Calculated properties

With PET-MAD-S 1.6 (machine-learned potential), we obtain for baddeleyite-type titanium dioxide [P21/c] (-1.5% equibiaxial strain in (001)) (remark: without LO-TO splitting) a maximum zone-center phonon frequency (no LO-TO splitting) of 800 cm-1. As measured, unstrained TiO2 (rutile, P42/mnm) has a highest zone-centre phonon of 826 cm⁻¹ (Raman).
Calculations on tantalum pentoxide (Ta2O5) [Pmmn] (+3% [010] uniaxial strain) with DFT-r2SCAN yield a volume per atom of 13.9 Å³/atom. Experiment gives unstrained Ta2O5 (Pmmm) a volume of 12.73 Å³/atom (diffraction).
Calculations on half-Heusler GeIrTa (+2.4% equibiaxial strain in (110)) with DD-PBE0 yield a calculated lowest direct bandgap of 1.613 eV.
With SevenNet-l3i5+D3(BJ) (machine-learned potential), we obtain for ordered GaTe0.5Se0.5 [R3m] (+1.5% equibiaxial strain in (0001)) a volume per atom of 28.2 Å³/atom.
Calculations on In2Si [I4/mcm] with SevenNet-l3i5 (machine-learned potential) (remark: doubtful: it relaxed to a cell whose proportions differ from the given one's by over 8%; without LO-TO splitting) yield a maximum zone-center phonon frequency (no LO-TO splitting) of 138 cm-1.
With GAM, we obtain for fluorite-type chromium dioxide a volume per atom of 9.2 Å³/atom. Experimentally, CrO2 (P42/mnm) has a volume of 9.50 Å³/atom (diffraction).
With r2SCAN+D3(BJ), we obtain for hafnium titanium sulfide (HfTi2S6) [P-31m] (-1.5% equibiaxial strain in (0001)) an energy relative to the unstrained structure of 5.351 meV/atom and an avg. in-plane stress (+ = tension) of -2.905 GPa.
Calculations on strontium cadmium oxide (SrCd2O3) [Immm] with MACE-MPA-0 (machine-learned potential) yield a volume per atom of 15.5 Å³/atom.